Calculated properties

Crystal & Symmetry & System & lab value & Functional & Result \\
\hline
Ga$_{2}$S$_{2}$Te & I4$_{1}$md & +0.75% (110) biaxial strain & - & hybrid DFT (HSE06) & calculated smallest direct gap 3.085 eV \\
Sr$_{3}$TiAl$_{2}$O$_{9}$ & P$\bar{3}$m1 & +0.5% (0001) biaxial strain & - & DFT (PBEsol) & atomic volume 11.2 Å³/atom \\
ordered In$_{0.6}$Ga$_{0.4}$As$_{0.4}$Sb$_{0.6}$ & R3m & - & - & DFT (PBEsol) & single-crystal elastic constant C44 22.95 GPa; polycrystalline Poisson's ratio ν (Hill average) 0.286; empirically predicted hardness H$_{V}$ 3.799 GPa; longitudinal acoustic velocity (polycrystalline average) 3.873 km s⁻¹; transverse acoustic velocity v$_{T}$ in polycrystalline form 2.119 km s⁻¹; Debye temperature (elastic) 227.4 K \\
Mg3BN3 & P4/mmm & started as P4/mmm & - & DFT (PBEsol) & formation energy from the elements -0.87 eV per atom \\
ordered Hf$_{0.5}$Zr$_{0.5}$PtGa$_{2}$ & Amm2 & - & - & HISS & atomic volume 16.5 Å³/atom \\
Ni3PtN & Pm-3m & - & - & DFT (r2SCAN) & atomic volume 10.7 Å³/atom \\
CdHfN$_{2}$ & R$\bar{3}$m & - & - & GAM & bulk modulus K 157 GPa \\
SrNbNO$_{2}$ & P4mm & - & SrNbNO2 (alloy, I4/mcm): band gap = 1.9 eV (optical absorption edge) & hybrid DFT (HSE06) & calculated band gap 3.00 eV \\